| Compound | Symmetry | System | Functional | Theoretical band gap [eV] | experiment |
|---|---|---|---|---|---|
| Cd2ZrTiO6 | R3 | - | GW (G₀W₀@PBE) | 3.55 | - |
| CsAg2Cl2Br | P21/m | - | HSE06 | 3.34 | - |
| PbAs2O6 | P-31m, #162 | - | PBEsol | 2.14 | - |
| ordered GeS0.25Se0.25Te0.5 | Pm, #6 | 2D slab, 2-layer-thick film | HSE06@PBE | 0.69 | - |
| 1T-SnSe2 | P-3m1 | - | PBE+D3(BJ) | 0.34 | band gap 1.0 eV (1T layered hexagonal (trigonal), optical absorption) |
| NbN | P-62m, #189 | - | SCAN | 0.00 | NbN (Fm-3m): band gap 0 eV (a metal, no gap) |
| Ag | Fm-3m | (111) surface, 14.0 Å film | PBE+D3 | 0.00 | bulk Ag (Fm-3m): band gap 0 eV (a metal, no gap) |
| CrSiTe3 | R-3 | - | rev-vdW-DF2 | 0.41 | band gap 0.4 eV (layered rhombohedral R-3, single crystal, 300 K, UV-visible absorption) |